HISS+SOC run on La2O3(0001) surface (space group R-3c, No. 167), 10.3 Å film finished: theoretical VBM–CBM gap = 3.3 eV [experimental value: bulk La2O3 (P-3m1): band gap 5.5 eV (optical edge)]
GW (G0W0 from PBE) run on RbK2Br3 (space group P1, No. 1) finished: theoretical VBM–CBM gap = 6.6 eV
LDA+SOC run on CaGa3Al(100) surface (space group I4mm, No. 107), 8.6 Å film finished: theoretical VBM–CBM gap = 0.0 eV
HSE06 run on CsCuCdS2 (space group Cmme, No. 67) finished: theoretical VBM–CBM gap = 3.1 eV
rev-vdW-DF2 run on ordered Ga0.2Al0.8As0.2Sb0.8(100) surface (space group Imm2, No. 44), 8.6 Å film finished: theoretical VBM–CBM gap = 0.8 eV
HSE06 run on Co2Pt (space group Pnma), (100) surface, 5.1 Å film finished: theoretical VBM–CBM gap = 0.0 eV
revTPSS run on Rb2AuCuTe2(010) surface (space group C2/m, No. 12), 8.1 Å film (remark: doubtful: the gap is so narrow that the bands may be crossed or inverted) finished: theoretical VBM–CBM gap = 0.1 eV
HSE06 run on ordered Sc0.75In0.25N (space group Pmmn, No. 59) finished: theoretical VBM–CBM gap = 1.6 eV